Simulation summary

Cu2NiSn in P4/mmm, #123 was studied in optB88-vdW, where its DOS within ~0.2 eV of EF equals 0.469 states/eV per atom, its average electron speed at the Fermi level equals 6.832 10⁵ m/s, its polycrystalline shear modulus in the Voigt-Reuss-Hill approximation equals 41.66 GPa, its Hill Young's modulus EH equals 113.1 GPa, its C11 equals 166.5 GPa and its C12 equals 129.6 GPa. Within PET-OMat-S (machine-learned potential), CdTiN2 in Pna21, #33 is found to have a mean atomic volume of 14.3 Å^3/atom. RbV2S2O in P4/mmm, #123 (cell parameters taken from CsV2S2O) was studied in r2SCAN, where its polycrystalline shear wave velocity equals 2.912 km/s and its θD from the mean sound velocity equals 354.5 K. Ag2CO3 in P21/m, #11 (-1% strain applied along the [001] axis) was studied in PBEsol (remark: doubtful: it relaxed to a cell whose proportions differ from the given one's by over 8%), where its mean atomic volume equals 12.3 Å^3/atom. As measured, unstrained Ag2CO3 (P21/m) has a volume of 12.57 Å³/atom (diffraction). Within SCAN, Ag4AlGa3S8 in C2, #5 is found to have a calculated band gap of 1.67 eV. ZrTiIr6 in Fm-3m, #225 was studied in TM, where its mean atomic volume equals 14.7 Å^3/atom. Within r2SCAN+D3(BJ), C24H16N2 in P21/c, #14 is found to have a calculated band gap of 1.85 eV. Within LDA, MnRu2In3 in P4/mmm, #123 is found to have a net magnetic moment μ of 0.50 μ_B/atom.